PdSe2 (Pa-3) by rVV10 -> atomic volume 21.2 Å^3/atom; vs observed: PdSe2 (Pbca): volume 21.20 Å³/atom (diffraction)
Sc3Rh2Pt (P4/mmm, tetragonal), -2% biaxial strain in the (001) plane by r2SCAN meta-GGA (remark: doubtful: the k-mesh, or the interpolation on it, may be too coarse) -> atomic volume 16.6 Å^3/atom
Cs2NiBr5 (P4/mmm, tetragonal) by GGA-PBEsol (remark: doubtful: the gap is so narrow that the bands may be inverted) -> average electron effective mass 1.08 m₀
BaSiN2 (I-42d, tetragonal) by LAK -> atomic volume 14.7 Å^3/atom; vs observed: BaSiN2 (Cmce): volume 15.09 Å³/atom (150 K, diffraction)
Nb7Sn (I4/mmm, tetragonal), -1.2% biaxial strain in the (110) plane by HSE06 hybrid DFT -> DOS within ~0.2 eV of EF 0.966 states/eV per atom
D019 WIr3 (P63/mmc), +4.5% shear strain between [11-20] and [1-100] by GGA-PBEsol -> DOS within ~0.2 eV of EF 0.539 states/eV per atom, total energy per atom referenced to zero strain 21.32 meV atom⁻¹, shear component of the stress tensor 10.47 GPa
HfTi2Ta2N5 (R-3m, rhombohedral) by HSE06 hybrid DFT -> E_f -1.45 eV/atom
Y2HfTaZn12 (P-6m2, hexagonal) by MACE-MPA-0 (machine-learned potential) -> E_f -0.19 eV/atom
Nb11V (Cmmm, orthorhombic) by HSE06 hybrid DFT -> E_f 0.03 eV/atom
Ni2BrCl3 (P-1, triclinic), P-1 order with 50% unlike pairs by MS1 (remark: doubtful: it includes the strain energy of another functional's geometry) -> E_f -0.49 eV/atom
Cs3RbIr2Cl2Br10 (Pmm2) by DFT-LDA (remark: doubtful: the smearing may have much effect on the result) -> net spin moment 0.05 Bohr magnetons per atom
PbZnSeTe (P3m1, trigonal) by GGA-PBEsol -> hole eff. mass (directional harmonic avg.) 0.340 m₀
Ba2RuCdO6 (Fm-3m, cubic) by BEEF-vdW -> DOS within ~0.2 eV of EF 0.557 states/eV per atom, DOS spin polarization near EF 99.87 %, largest atomic spin magnetic moment 1.301 μ_B
LiCd2GaTe4 (I-4, tetragonal) by MGGAC (remark: doubtful) -> average electron effective mass 0.29 m₀
ZrMnGe (P-62m, hexagonal) by PET-OMat-S (machine-learned potential) (remark: without LO-TO splitting) -> ω_max(Γ) 281 1/cm
ZrTi4S10 (P-3m1, trigonal) by r2SCAN+D3(BJ) -> atomic volume 19.8 Å^3/atom
TiIr2Al5 (I4/mmm, tetragonal) by r2SCAN+rVV10 -> E_f -0.70 eV/atom
NaTaF6 (P42/mcm, tetragonal), +4.5% shear strain between [001] and [110] by HSE06 hybrid DFT -> mean nearest-neighbour distance 1.961 Å, distance from sodium to the closest atom in its first coordination shell 2.357 Å, longest Na bond length in the first coordination shell 2.375 Å
Ni5PdIn9 (P31m, trigonal) by HSE06 hybrid DFT -> atomic volume 18.0 Å^3/atom
ScNb2O6 (P21/c, monoclinic) by HSE06 hybrid DFT (remark: doubtful: it includes the strain energy of another functional's geometry) -> E_f -3.02 eV/atom
VAu4 (C2/m, monoclinic), -1.6% biaxial strain in the (001) plane by PET-OMat-S (machine-learned potential) -> total energy per atom referenced to zero strain 3.908 meV atom⁻¹, mean in-plane stress σ∥ (positive = tensile) -2.336 GPa
CSe (Pnma, orthorhombic) by DFT-LDA (remark: doubtful) -> hole eff. mass (directional harmonic avg.) 6.913 m₀
Ga7Sb3As4 (R3m) by MACE-MPA-0 (machine-learned potential) (remark: without LO-TO splitting) -> ω_max(Γ) 240 1/cm
Mn2Co3GaS8 (R-3m, rhombohedral) by GGA-PBEsol (remark: not the ground state) -> softest optical mode frequency at q = 0 (negative if unstable) 109.7 1/cm
D022 VPt3, +2.4% biaxial strain in the (001) plane by MEAM (force field) -> total energy per atom referenced to zero strain 27.03 meV atom⁻¹, mean in-plane stress σ∥ (positive = tensile) 13.48 GPa
C10H8N2S2 (P21/c, monoclinic) by HSE06+D3(BJ) -> calculated Eg 3.54 eV
Co2AgCu (I-4m2, tetragonal) by SevenNet-l3i5 (machine-learned potential) -> atomic volume 13.1 Å^3/atom
Co3Ni7 (Amm2, orthorhombic), -1% uniaxial strain along [100] by PET-OMat-S (machine-learned potential) -> total energy per atom referenced to zero strain 0.527 meV atom⁻¹, uniaxial stress σ (positive in tension) -1.554 GPa
CaC2-III (C2/m, monoclinic) by GGA-PBEsol -> shortest distance between calcium and a neighbouring atom 2.541 Å
SnS (I4/mmm, tetragonal) by r2SCAN meta-GGA -> calculated Eg 0.25 eV; vs observed: SnS (Pnma): band gap 1.1 eV
SrAgAuSiTe3Se (P1) by GW (G0W0@PBE) -> calculated Eg 1.28 eV
Cd3MgS2Se2 (Cmmm), +1% uniaxial strain along [010], other dimensions held by SOGGA11 -> total energy per atom referenced to zero strain 0.513 meV atom⁻¹, uniaxial stress σ (positive in tension) 1.356 GPa